Calculated properties

We ran r²SCAN on O substituting for N (4-fold site) in Li4Ca3Si2N6 (space group C2/m) (1 in 12) and found that its computed widest band gap in the vicinity of the Fermi level is 2.724 eV and its computed HOMO-LUMO energy gap ΔEHL is 0.000 eV. We ran MGGAC on gamma-Y2Si2O7 (space group P21/c, no. 14) and found that its computed widest band gap in the vicinity of the Fermi level is 5.922 eV and its computed HOMO-LUMO energy gap ΔEHL is 5.922 eV. When P_{Te} in NiAs-type MgTe (1 in 24) is calculated with TM, the computed widest band gap in the vicinity of the Fermi level is 1.034 eV and the computed HOMO-LUMO energy gap ΔEHL is 0.000 eV. In experiments on undoped MgTe (phase not stated), the band gap is 3.6 eV. When neutral Zr_{Sn} in Sn2ZrHfS8 (space group C2/m, no. 12) (24-atom cell) is calculated with HSE06, the computed widest band gap in the vicinity of the Fermi level is 0.955 eV and the computed HOMO-LUMO energy gap ΔEHL is 0.955 eV. When neutral I_{Cl} in AuRb4I2Cl (space group P2/m, no. 10) (32-atom cell) is calculated with HSE06, the computed widest band gap in the vicinity of the Fermi level is 3.893 eV and the computed HOMO-LUMO energy gap ΔEHL is 3.893 eV. We ran r2SCAN+SOC on GeSi3C3Sn (space group C2, no. 5) and found that its computed widest band gap in the vicinity of the Fermi level is 0.539 eV and its computed HOMO-LUMO energy gap ΔEHL is 0.539 eV. When Sn_{As} in ScAsO3 (space group R3m, no. 160) (1 in 7) is calculated with PBEsol, the computed widest band gap in the vicinity of the Fermi level is 2.991 eV and the computed HOMO-LUMO energy gap ΔEHL is 0.532 eV. We ran RS-DDH on Sb_{P} in HgK2Rb2P2 (space group R-3m, no. 166) (1 in 8) and found that its computed widest band gap in the vicinity of the Fermi level is 1.982 eV and its computed HOMO-LUMO energy gap ΔEHL is 1.982 eV. We ran MS1 on neutral V_{S} in Zn4STe3 (space group Amm2, no. 38) (32-atom cell) and found that its computed widest band gap in the vicinity of the Fermi level is 1.210 eV and its computed HOMO-LUMO energy gap ΔEHL is 1.210 eV. We ran HSE06 on neutral V_{Y} (site 3 of 3) in Y4S3O4 (space group Amm2, no. 38) (33-atom cell) and found that its computed widest band gap in the vicinity of the Fermi level is 1.589 eV, its computed HOMO-LUMO energy gap ΔEHL is 0.099 eV, its net μ_spin per cell is 1 μ_B and its largest on-site spin moment is 0.173 μ_B. We ran HISS on Br_{S} (site 1 of 3) in SnZnCu2S4 (space group Pmn21, no. 31) (1 in 16) (remark: doubtful) and found that its computed widest band gap in the vicinity of the Fermi level is 0.823 eV. We ran r2SCAN+D4+SOC on Ag_{Na} in Na2K2SeTe (space group P4mm, no. 99) (1 in 8) and found that its computed widest band gap in the vicinity of the Fermi level is 2.021 eV and its computed HOMO-LUMO energy gap ΔEHL is 2.021 eV. We ran r²SCAN on As_{In} in CuAu-ordered InCuS2 (space group P-4m2, no. 115) (1 in 8) and found that its computed widest band gap in the vicinity of the Fermi level is 0.755 eV and its computed HOMO-LUMO energy gap ΔEHL is 0.755 eV. As measured, undoped InCuS2 (I-42d) has a band gap of 1.54 eV (direct). We ran HISS+SOC on neutral Ga_{In} (site 4 of 4) in GaIn4BAs6 (space group P1, no. 1) (36-atom cell) and found that its computed widest band gap in the vicinity of the Fermi level is 0.538 eV and its computed HOMO-LUMO energy gap ΔEHL is 0.538 eV. We ran RS-DDH on Nb_{Bi} in Bi2Si3O9 (space group P63/m, no. 176) (1 in 4) (remark: doubtful: the run may have ended in a false, metastable or unconverged electronic or spin state) and found that its computed widest band gap in the vicinity of the Fermi level is 2.436 eV and its computed HOMO-LUMO energy gap ΔEHL is 0.000 eV. We ran TPSSh on neutral V_{Se} (site 1 of 2) in Hg4SSe2Te (space group P1, no. 1) (32-atom cell) and found that its computed widest band gap in the vicinity of the Fermi level is 0.650 eV and its computed HOMO-LUMO energy gap ΔEHL is 0.650 eV. When Cd_{Bi} in GeBi2Te4 (space group R-3m, no. 166) (1 in 8) is calculated with HSE06, the computed widest band gap in the vicinity of the Fermi level is 1.072 eV and the computed HOMO-LUMO energy gap ΔEHL is 0.000 eV. In experiments on undoped GeBi2Te4 (trigonal, R-3m), the band gap is 0.19 eV. When N_{S} (site 1 of 2) in Zn3S2Se (space group P3m1, no. 156) (25% N) is calculated with PBEsol (remark: doubtful: the moment doesn't fit the electron count, so bands are partly filled on this k-mesh), the computed widest band gap in the vicinity of the Fermi level is 0.730 eV and the computed HOMO-LUMO energy gap ΔEHL is 0.000 eV. When neutral V_{Te} in RbTe (space group Pbam, no. 55) (32-atom cell) is calculated with DD-PBE0, the computed widest band gap in the vicinity of the Fermi level is 1.985 eV and the computed HOMO-LUMO energy gap ΔEHL is 1.985 eV. We ran r²SCAN on AlP (space group P42/mnm, no. 136) and found that its computed widest band gap in the vicinity of the Fermi level is 2.159 eV and its computed HOMO-LUMO energy gap ΔEHL is 2.159 eV. When AlP (F-43m) is measured, the band gap is 2.45 eV (300 K). We ran MN12-SX on LaSi2TaO8 (space group I-4, no. 82) and found that its computed widest band gap in the vicinity of the Fermi level is 4.896 eV and its computed HOMO-LUMO energy gap ΔEHL is 4.896 eV. We ran r²SCAN on neutral F_{i} in GaAcF6 (space group R-3m, no. 166) (24-atom cell) and found that its computed widest band gap in the vicinity of the Fermi level is 6.050 eV and its computed HOMO-LUMO energy gap ΔEHL is 0.780 eV. We ran GW (G₀W₀@r2SCAN) on Bi2MgF12 (space group P-1, no. 2) (remark: doubtful) and found that its computed widest band gap in the vicinity of the Fermi level is 6.139 eV. We ran HISS on Pt_{V} in scheelite-type VLuO4 (1 in 4) (remark: doubtful) and found that its computed widest band gap in the vicinity of the Fermi level is 1.965 eV. Measurements on undoped VLuO4 (I41/amd) find a band gap of 3.87 eV (luminescence excitation spectra).